Computed values

compound	symmetry	case	theory	remark	result	lab value
face-centered cubic Nb	-	-	PBEsol	-	volume per atom 18 Å3/atom	Nb (Im-3m): volume = 18.56 Å³/atom (diffraction)
PbTiCSn	No. 25	P = 1 GPa	PBE+D3(BJ)	doubtful	mean Fermi velocity ⟨v$_F$⟩ 3.970 10⁵ m/s	-
ordered KCl$_{0.5}$Br$_{0.5}$	No. 166	-3% (0001) biaxial strain	BLYP	-	minimum optical phonon frequency ω$_{min}$ at the Γ point (imaginary modes negative) 77.16 cm⁻¹	-
VAlO3	R32	+3% uniaxial strain along [11-20]	revPBE	-	calculated E$_g$ 0.0 eV	-
intermetallic TaMoRu₃Co₃	P4mm, #99	-	MACE-MPA-0 (machine-learned potential)	-	minimum optical phonon frequency ω$_{min}$ at the Γ point (imaginary modes negative) 104.5 cm⁻¹	-
HfIn	No. 221	-	PBEsol	-	volume per atom 21 Å3/atom	-
Ga$_2$AlN$_3$	No. 119	-	PBE	-	G$_{Hill}$ 108.1 GPa; Hill-averaged Young's modulus 269.9 GPa; elastic constant C$_{11}$ 356.4 GPa; elastic constant C$_{12}$ 44.44 GPa; elastic constant C$_{13}$ 136.8 GPa	-
W$_3$Se$_5$S	-	freestanding sheet	PBE	-	ΔE$_f$ -0.6 eV/atom	-
InGaAlP$_3$	No. 156	-	LAK	-	ΔE$_f$ -0.6 eV/atom	-
WMoS$_2$Se$_2$	No. 156	-	LDA	-	volume per atom 18 Å3/atom	-
GaS	-	sheet	PBEsol	-	ionisation energy 6.3 eV	-
TaV$_2$MoO$_6$	No. 146	+1% [0001] uniaxial strain	r2SCAN	doubtful	magnetic moment 0.3 Bohr magnetons per atom	-